Computed values

Within rVV10, hexagonal B2Nd3Ni13 [P6/mmm] (remark: 4f moments left out) is found to have a magnetic moment per atom of 0.07 μB/atom. Experiment gives B2Nd3Ni13 (phase not stated) a saturation moment per atom of 0.381 μB (4.2 K, at 9 T).
Within r2SCAN, Magnéli phase O29W10 is found to have a magnetic moment per atom of 0.00 μB/atom.
Within OFR2, hcp Er (remark: 4f moments left out) is found to have a magnetic moment per atom of 0.00 μB/atom. In experiments on Er (P63/mmc), the saturation moment per atom is 9.1 μB (low-temperature saturation magnetization).
Within AM05, LaV2Al20 [Fd-3m] is found to have a magnetic moment per atom of 0.00 μB/atom.
CdCl2-type Cl2Co was studied in BLYP (remark: it relaxed far from the starting structure), where its magnetic moment per atom equals 1.00 μB/atom.
cubic Co3O4 was studied in optB88-vdW (remark: in its own antiferromagnetic order), where its magnetic moment per atom equals 0.00 μB/atom.
Mn5O12Si3 garnet was studied in r2SCAN+D3 (remark: D3 may have made this false), where its magnetic moment per atom equals 0.00 μB/atom.
NaVSi2O6 [C2/c] was studied in HSE06+D3 (remark: in its own antiferromagnetic order), where its magnetic moment per atom equals 0.00 μB/atom.